Calculated properties

ZrGeO4 (zirconium germanate) (I-4m2, No. 119) | DFT (PBE) | m_e* 0.62 m_e
SrPb3 (Pm-3m, No. 221) | MACE-MPA-0 (machine-learned potential) | polycrystalline P-wave velocity 2.400 km s⁻¹ | transverse acoustic velocity v_T in polycrystalline form 1.333 km s⁻¹ | Debye characteristic temperature from elastic data 139.1 K [measured: Debye temperature = 135 K (by heat capacity, on a polycrystal)]
Si3Ge2Sn (P3m1, No. 156) | LAK | theoretical minimum direct energy gap 0.498 eV
ZrTaMn (Imma, No. 74), under biaxial strain of -1% in the (010) plane | DFT (PBE) | a-axis length 5.188 Å | b 5.613 Å | lattice parameter c 7.077 Å | volumetric mass density 10.54 g cm⁻³ | ⟨d_NN⟩ 2.697 Å | shortest Mn–neighbor distance in the first coordination shell 2.594 Å